First-principles data

Crystal; Space group; System; Method; Remark; Result; lab value
monoclinic In2AlGaSe2Te2; Pm; -; HSE06@PBE; -; calculated band-gap energy 0.84 eV; -
orthorhombic TiSiO4(100); Cmmm; 9.4-Å-thick slab; GGA-PBEsol; -; conduction band minimum below the vacuum level 6.78 eV; -
rhombohedral LaY(11-20); R3m; 5.5-Å-thick slab; GGA-PBE; -; "mean nearest-neighbor separation 3.481 Å; separation of the film's two opposite outermost atomic planes 3.747 Å; shortest interatomic distance d_min 3.395 Å"; -
orthorhombic CoB(001); Pnma; 7.8-Å-thick slab; PET-OMat-S (machine-learned potential); -; γ_surf 2.86 J/m^2; -
monoclinic InGa2P2As(010); Cm; 4.0-Å-thick slab; GGA-PBEsol; -; VBM depth below vacuum 5.39 eV; -
t-Te(10-11); -; 9.5-Å-thick slab; GGA-PBE; -; VBM depth below vacuum 4.47 eV; Te (P3121): ionisation energy = 4.9 eV (photoemission threshold)
cubic MgRbF3; -; -; GGA-PBE; -; calculated band-gap energy 6.92 eV; -
hexagonal ThAl3; P63/mmc; -; r²SCAN+SOC; -; calculated band-gap energy 0.00 eV; band gap = 0 eV (a metal, no gap)
rhombohedral MgAg; R-3m; zinc substituting for magnesium (ZnMg), Zn doping level: 12.5%; GGA-PBEsol; -; average DOS within approximately ±0.4 eV of the Fermi level 0.299 states/eV per atom; -
monoclinic Hf2ZrS4Se2; C2/m; neutral selenium monovacancy (VSe), pure-element reservoirs, 27-atom supercell; PET-OMat-S+D3(BJ) (machine-learned potential); -; ΔE_f 3.01 eV; -
orthorhombic Sc2Ta2GaAs; F222; neutral arsenic monovacancy (VAs), 36-atom simulation cell; GGA-PBE; -; average DOS within approximately ±0.4 eV of the Fermi level 0.581 states/eV per atom; -
orthorhombic In2GaAlSb2As2; Pmm2; -; r²SCAN; -; calculated band-gap energy 0.26 eV; -
rhombohedral MgZnSi2O6; R3; indium substituting for silicon (InSi) (site 1 of 2), 1-in-8 replacement; LDA; -; "calculated maximum gap around the Fermi energy 4.093 eV; calculated gap between the highest occupied and lowest unoccupied levels 0.000 eV"; -
alpha-WB; I41/amd; phosphorus substituting for boron (PB), P doping level: 25%; r²SCAN+rVV10; -; average DOS within approximately ±0.4 eV of the Fermi level 0.413 states/eV per atom; -
trigonal Ga3Sc2AlP6; P31m; -; MACE-MPA-0 (machine-learned potential); -; cell volume per atom 22.8 Å3/atom; -
L12 MnNi3(111); Pm-3m; 8.2-Å-thick slab; MEAM (force field); -; γ_surf 1.56 J/m^2; -
galena (PbS); Fm-3m; neutral hydrogen interstitial (H_i), 32-atom host supercell, Pb-rich regime; GGA-PBE; -; ΔE_f 1.33 eV; -
Al3GaP4; Cm; (010) surface, 7.7 Å film; GGA-PBE; -; conduction band minimum below the vacuum level 3.92 eV; -
trigonal SnSiGe2; P3m1; antimony substituting for tin (SbSn), Sb doping level: 25%; revTPSS; doubtful; average DOS within approximately ±0.4 eV of the Fermi level 0.235 states/eV per atom; -
hexagonal WVS2Te2; P-6m2; -; PBE+D3(BJ); -; formation energy from the elements -0.54 eV/atom; -
orthorhombic CsPbBr3(010); Pnma; 4.5-Å-thick slab; GGA-PBE; -; VBM depth below vacuum 6.40 eV; CsPbBr3 (Pnma): ionisation energy = 5.8 eV (film)
CsCl; -; (110)-cut slab, roughly 8 Å in thickness, outermost Cs sites occupied by Rb; r²SCAN; -; VBM depth below vacuum 5.90 eV; -
hexagonal NaBaP(10-10); P-62m; 13.6-Å-thick slab; MACE-MPA-0 (machine-learned potential); -; γ_surf 0.57 J/m^2; -
tetragonal Zr3Ag; P4/mmm; palladium substituting for silver (PdAg), doped at 1 in 8, biaxially strained by -1% in the (001) plane; GGA-PBEsol; -; "cell length a 4.301 Å; c-axis length 4.391 Å; mean dopant-site bond length (CN = 12) 3.045 Å; relative variation of the volume per atom -0.230 %"; -
orthorhombic SrHfO3; Imma; -; GGA-PBE; -; "D_calc 7.504 g cm⁻³; mean nearest-neighbor separation 2.177 Å; cell length a 5.824 Å; lattice constant b 8.183 Å; c-axis length 5.834 Å; mean separation ⟨d⟩ between hafnium and its 6 closest neighbors 2.088 Å"; SrHfO3 (orthorhombic perovskite, Pnma): density = 7.6 g/cm³
Li4GeO4; Cmcm; Sb substituting for Ge, 1 in 4; GGA-PBE; -; "net spin magnetization integrated over the cell 1 μ_B; largest single-site spin moment (m_max) 0.160 μ_B"; -
orthorhombic TiTaAl4(010); Amm2; 5.9-Å-thick slab; r²SCAN+SOC; -; work function 4.32 eV; -
demicheleite-(I) (BiSI); -; (010)-oriented surface, 8.3-Å-thick slab; HSE06@PBE; -; conduction band minimum below the vacuum level 3.83 eV; BiSI (Pnma): electron affinity = 4.3 eV (film, nanostructure, UPS ionisation energy minus optical gap)
monoclinic WMoSe4; C2/m; two-dimensional crystal, 2 layers thick; PBE+D3(BJ); -; VBM depth below vacuum 5.00 eV; -
orthorhombic HfScW2Mo2; Imm2; -; GGA-PBEsol; -; cell volume per atom 17.7 Å3/atom; -
RuIr; -; (0001)-cut slab, ~9 Å thick ({0001} of the parent hexagonal lattice), outermost Ir replaced by Rh; GGA-PBEsol; -; work function 5.24 eV; -
NaMnO2; P2/c; Zn substituting for Mn, 1 in 8; RPBE; doubtful: it includes the strain energy of another functional's geometry; substitutional energy 1.77 eV; -